First-principles data

Calculations on trigonal MoSeTe (space group P3m1) (P3m1 ordered phase, 7% dissimilar pairs) with rev-vdW-DF2 yield a volumetric mass density of 7.291 g/cc, an average nearest-neighbour interatomic distance of 2.627 Å, a lattice parameter a of 3.423 Å and a cell parameter along the c axis of 27.16 Å. Calculations on W4Se5S3 (space group Cm) (-2.4% biaxial strain in the (100) plane) with PBE+D3(BJ) yield a longest center-to-vertex distance in the W coordination polyhedron of 2.527 Å and an ε⊥ (normal to the (100) plane) of 0.893 %. Calculations on rhombohedral LiAu (space group R-3m) with PBE yield a DOS within ~0.2 eV of EF of 0.301 states/eV per atom and a mean Fermi velocity ⟨vF⟩ of 9.981 10⁵ m/s. Calculations on tetragonal GeO2 (space group I41/amd) with PBE+U yield a theoretical E_gap of 2.45 eV. Measurements on GeO2 (rutile, P42/mnm) find an optical gap of 5.35 eV (direct-allowed transition). Calculations on Zr2NS (space group P4/mmm) with PBEsol yield a DOS within ~0.2 eV of EF of 0.543 states/eV per atom and a mean Fermi velocity ⟨vF⟩ of 7.851 10⁵ m/s. With HSE06@PBE, we obtain for bulk Janus 2H-MoSSe a theoretical E_gap of 1.25 eV. When MoSSe (Janus 1H monolayer, P3m1) is measured, the optical gap is 1.75 eV (monolayer, 77 K, photoluminescence). Calculations on tetragonal NiAl2 (space group I4/mmm) with RPBE yield a DOS within ~0.2 eV of EF of 0.271 states/eV per atom and a mean Fermi velocity ⟨vF⟩ of 7.906 10⁵ m/s. With MS2, we obtain for rhombohedral Co3Pb2 (space group R-3m) a net magnetic moment μ of 0.91 μB/atom. With PET-OMAD-S (machine-learned potential), we obtain for orthorhombic HfTi3CN (space group Amm2) a lowest optical phonon frequency at Γ (imaginary shown as negative) of 111.1 cm-1. Calculations on monoclinic CaTi2S4 (space group P2/m) with r²SCAN yield a DOS within ~0.2 eV of EF of 0.594 states/eV per atom. With PBE+U, we obtain for orthorhombic CsZnNiF6 (space group Imma) an average volume per atom of 15.9 Å³ per atom. With LAK, we obtain for trigonal SiGe (space group P3m1) (+3.6% biaxial strain parallel to (0001)) a theoretical E_gap of 0.57 eV. When Si0.5Ge0.5 (alloy, amorphous) is measured, the optical gap is 1.43 eV (film, hydrogenated a-Si,Ge:H, about 50 at.% Ge, magnetron sputtered, Tauc plot).